DFT results

* Ba3HfZrSnO9 [Amm2]: DFT-PBE mean atomic volume 15 Å^3/atom
* MoCo2Ni [Pmm2]: PET-OMat-S (machine-learned potential) mean atomic volume 12 Å^3/atom
* rock-salt HfN: DFT-PBE mean atomic volume 12 Å^3/atom [experiment: volume = 11.53 Å³/atom (diffraction)]
* SnGeO4 [Pnc2], -3% biaxial strain in the (001) plane: DFT-PBEsol mean atomic volume 10 Å^3/atom
* diamond-cubic Ge [Fd-3m]: rev-vdW-DF2 mean atomic volume 24 Å^3/atom [experiment: volume = 22.63 Å³/atom (298 K, diffraction)]
* cubic CdS [F-43m], (110) biaxial strain, ε = -1%: DFT-PBEsol mean atomic volume 25 Å^3/atom [experiment: unstrained CdS (F-43m): volume = 24.81 Å³/atom (diffraction)]
* orthorhombic HfTi2NbN4 [Pmm2], external pressure of 6 GPa: DFT-PBEsol mean atomic volume 10 Å^3/atom
* rock-salt BaTe [Fm-3m]: AM05 mean atomic volume 43 Å^3/atom [experiment: volume = 42.62 Å³/atom (diffraction)]
* osbornite (TiN): DFT (LDA) mean atomic volume 9 Å^3/atom [experiment: volume = 9.51 Å³/atom (diffraction)]
* monoclinic CdMnTe2 [Cm]: DFT-PBEsol mean atomic volume 31 Å^3/atom
* orthorhombic CoAgSn8 [C222]: vdW-DF-cx mean atomic volume 24 Å^3/atom
* monoclinic ordered Na0.5Li0.5Si [C2/c]: DFT-PBE mean atomic volume 26 Å^3/atom
* rhombohedral Sc2InHf2N5 [R-3m], uniaxially strained by +2% along [11-20]: LAK mean atomic volume 14 Å^3/atom
* hexagonal CuGaSe2 [P6_3/mmc]: DFT-PBEsol mean atomic volume 23 Å^3/atom [experiment: CuGaSe2 (I-42d): volume = 21.76 Å³/atom (293 K, diffraction)]
* Mg2GeO4 [Fd-3m], +2% biaxial strain in the (110) plane: rigid-ion Morse (force field) mean atomic volume 11 Å^3/atom [experiment: unstrained Mg2GeO4 (Fd-3m): volume = 10.01 Å³/atom (diffraction)]
* Co2Ni [P4/nmm]: optB86b-vdW mean atomic volume 11 Å^3/atom
* trigonal TiMoCN [P3m1], uniaxially strained by +0.5% along [0001]: DFT-PBEsol mean atomic volume 10 Å^3/atom
* tetragonal Sr3ZrHf2O9 [P4/mmm], (001) biaxial strain, ε = -3%: DFT-PBEsol mean atomic volume 13 Å^3/atom
* hexagonal NiHI [P6_3/mmc], uniaxially strained by -0.75% along [0001]: DFT-PBE mean atomic volume 18 Å^3/atom
* β-MnO2 [P4_2/mnm]: DFT-PBEsol (remark: not the ground state) mean atomic volume 9 Å^3/atom [experiment: volume = 9.21 Å³/atom (diffraction)]
* Mn2NCl [P3m1]: AM05 mean atomic volume 13 Å^3/atom
* GaSbAs2 [R3m]: DFT-PBE mean atomic volume 28 Å^3/atom
* B1 AlN, external pressure of 1.5 GPa: DFT-PBEsol mean atomic volume 8 Å^3/atom [experiment: AlN (P63mc) at ambient pressure: volume = 10.43 Å³/atom (diffraction)]
* tetragonal RuNiAl2 [P4/mmm], (001) biaxial strain, ε = -1.6%: MACE-MPA-0 (machine-learned potential) mean atomic volume 13 Å^3/atom